DFT results

formula & space group & system & theory & remark & result & measured \\
\hline
Cu1 Mn2 S4 & No. 141 & - & HSE06 & - & average DOS within approximately ±0.4 eV of the Fermi level 0.300 states/eV per atom; spin polarization ratio near the Fermi energy 99.54 %; largest atomic spin magnetic moment 3.944 Bohr magnetons & - \\
Bi4 Hf1 Nb1 Si4 Zr2 & No. 107 & - & PET-OMAD-S (machine-learned potential) & - & heat of formation -0.43 eV per atom & - \\
Ca1 H4 K1 Rb1 & No. 107 & V(K)^{×}, 35-atom cell, from the pure elements & AM05 & doubtful: it includes the strain energy of another functional's geometry & formation energy E_f 3.28 eV & - \\
In1 La1 O4 Rb2 & No. 10 & - & HSE06 & - & volume per atom 17.6 Å^3/atom & - \\
Ru3 Ta2 & No. 139 & - & LDA & - & average DOS within approximately ±0.4 eV of the Fermi level 0.707 states/eV per atom & - \\
Hg2 U1 & No. 191 & (11-20) surface, 5.1 Å film & PBEsol & - & surface energy σ 1.03 J/m2 & - \\
Hf5 In1 & No. 189 & (10-10) surface, 4.7 Å film & MACE-MPA-0 (machine-learned potential) & - & surface energy σ 1.91 J/m2 & - \\
α-sodium metavanadate & - & - & HSE06 & - & calculated energy gap 5.03 eV & band gap 3.1 eV (powder, 295 K, diffuse reflectance) \\
Zr3Au2Al & I41/amd & neutral Zr-on-Al antisite, 48-atom cell & MS-PBEl & - & calculated HOMO-LUMO gap 0.000 eV & - \\
Ca1 Ga1 I3 & No. 12 & - & PBE0 & - & calculated largest gap near E_F 4.544 eV; calculated HOMO-LUMO gap 4.544 eV & - \\
Br5 Cl1 Cs2 Ge1 & No. 107 & Si(Ge), 1 in 4 & PET-OMat-S (machine-learned potential) & - & ΔE_sub -0.81 eV & - \\
Mo1 Nb1 Se8 Ti2 & No. 8 & V(Se)^{×} (site 7 of 8), 24-atom cell & r²SCAN & - & total magnetic moment per cell 0.006 Bohr magnetons & - \\
InGa3N2As2 & P3m1 & neutral In vacancy, 32-atom cell & r2SCAN+D4 & doubtful: the moment doesn't fit the electron count, so bands are partly filled on this k-mesh & calculated HOMO-LUMO gap 0.000 eV & - \\
F3 O1 W1 & - & Ta(W) in a sheet, 1 in 4 & N12 & - & E_vac − E_F 5.83 eV & - \\
marcasite-type ruthenium dinitride & - & Mo(Ru), 1 in 8 & r²SCAN & - & ΔE_sub -0.59 eV & - \\
Fe1 Ni1 Pd1 Pt1 & No. 160 & (11-20) surface, 8.0 Å film & HSE06 & - & magnetization M 1.23 μB/atom & - \\